DFT results

Calculations on Zr2TaNbO8F2 (space group P2) (ε_biax = +2.25% in the (001) plane) with r2SCAN yield a volume of 14 Å³/atom.
With PBEsol, we obtain for Hf3ZrTi2N6 (space group P-6m2) a volume of 11 Å³/atom.
With AM05, we obtain for β-beryllium oxide (ε_biax = +4.5% in the (110) plane) a volume of 8 Å³/atom. In experiments on unstrained BeO (P42/mnm), the volume is 6.97 Å³/atom (diffraction).
Calculations on MgHg2S3 (space group Cc) with r2SCAN+rVV10 yield a volume of 24 Å³/atom.